[DFT (PBE)] intermetallic Cu2Al3 (P-3m1), Hg-on-Al substitution (Hg_{Al}) (11-fold site), +1.6% (0001) epitaxial strain, dopant fraction 1/27 (remark: doubtful): substitutional energy = 0.42 eV
[DFT-LDA] scheelite-type SrWO4, (0 0 1) face, 5.9 Å slab: electron affinity = 2.71 eV
[DFT (PBEsol)] magnesium zinc oxide (Mg2Zn3O5) (Imm2), N-on-O substitution (N_{O}) (next to 3 Mg and 1 Zn), dopant: N, 20% (remark: doubtful: the moment doesn't fit the electron count, so bands are partly filled on this k-mesh): net magnetic moment of the simulation cell (spin only) = 0.714 μ_B, highest spin magnetic moment among all atomic sites = 0.353 μ_B
[PBE+D3(BJ)] TaSSe (P6_3mc), 2D sheet, thickness 1 layer: calculated VBM–CBM gap = 0.00 eV [measured: bulk TaSSe (phase not stated): band gap 0 eV (a metal, no gap)]
[PET-OMat-S (machine-learned potential)] Rh2CoNiTi3Al (Amm2): B0 = 163 GPa
[DFT (PBE)] intermetallic PdNi2 (P-3m1): lowest q = 0 optical phonon frequency ν_opt (minus sign if imaginary) = 92.34 cm^-1
[HSE06 hybrid DFT] lead tin telluride (PbSnTe2) (P4/mmm), (1 1 0) face, 6.4 Å slab: calculated min. direct gap = 1.251 eV
[PET-OMat-S (machine-learned potential)] GaAlNP (P3m1): Hill shear modulus = 60.26 GPa, polycrystalline Young's modulus (Hill) = 152.9 GPa, C11 = 191.6 GPa, C12 = 63.26 GPa, C13 = 64.72 GPa, C33 = 227.6 GPa
[PET-MAD-S 1.6+D3(BJ) (machine-learned potential)] CdI2-type HfS2, 2D sheet, 2-layer-thick film: energy of cleavage = 0.35 J/m2
[r²SCAN+D3(BJ)-ATM] magnesium cadmium zinc oxide (MgCd2Zn3O6) (C2) (remark: doubtful: it includes the strain energy of another functional's geometry): MgZnO2–CdZnO2 mixing energy (P-4m2 endmembers as reference) = 5.163 meV per atom
[WC] Pd2GeSi (Pmn21), (100) surface, 7.0 Å film (remark: doubtful: it includes the strain energy of another functional's geometry): surface energy = 1.52 J/m2
[vdW-DF-C09] HfZrTiSnS8, 2D sheet (remark: doubtful: it includes the strain energy of another functional's geometry): enthalpy of mixing from the two-dimensional end members Hf2TiSnS8 and Zr2TiSnS8 of the same structure type = -1.074 meV per atom
[PBE0@PBE] SnPtS4 (Imma): calculated VBM–CBM gap = 2.26 eV
[r²SCAN+rVV10] Pd, neutral interstitial H atom (H_{i}), 27-atom supercell (remark: doubtful): density of electronic states g(E) within roughly 0.4 eV on either side of the Fermi level = 1.421 states/eV per atom
[DFT (PBE)] intermetallic Li2AgCd, (100)-oriented film, ≈11-Å-thick layer, film plane {110} in the underlying cubic frame, outermost Ag exchanged for Mg: work function Φ = 3.21 eV
[DFT-LDA] TiSi3C4 (P3m1), (11-20) surface, 6.3 Å film (remark: doubtful: it includes the strain energy of another functional's geometry): surface energy = 2.47 J/m2
[r²SCAN+D3(BJ)] moncheite (PtTe2), Bi-on-Te substitution (Bi_{Te}), site fraction 1/18: substitutional energy = 0.00 eV
[DFT (PBEsol)] iridium platinum oxide (IrPtO4) (P-42_1m), (1 0 0) face, 6.9 Å slab (remark: doubtful: it includes the strain energy of another functional's geometry): surface energy = 1.77 J/m2
[HSE06@PBE] Mo2SeS3 (Cm), 2D sheet, 2-layer-thick film: calculated VBM–CBM gap = 1.72 eV [measured: Mo2SeS3 (alloy, P63/mmc): optical gap 1.79 eV (1 layer, photoluminescence)]
[DFT (PBE)] La2GeSi (Amm2), neutral La monovacancy (V_{La}) (7-fold site), vs. pure elements, 32 atoms/cell: formation enthalpy = 2.82 eV
[RPBE] intermetallic WMo6 (C2/m), (0 0 1) face, 10.4 Å slab: density of electronic states g(E) within roughly 0.2 eV on either side of the Fermi level = 0.930 states/eV per atom
[r²SCAN+rVV10] hafnium tungsten nitride (HfWN2) (P3): density of electronic states g(E) within roughly 0.4 eV on either side of the Fermi level = 0.146 states/eV per atom
[HSE06 hybrid DFT] alpha-cristobalite SiO2 (P41212), (100) surface, 7.6 Å film: ionization potential = 9.40 eV [measured: SiO2 (amorphous): ionisation energy 9.4 eV]
[HSEsol] HgZnTe2 (R3m), (11-20) surface, 6.7 Å film: electron affinity = 3.79 eV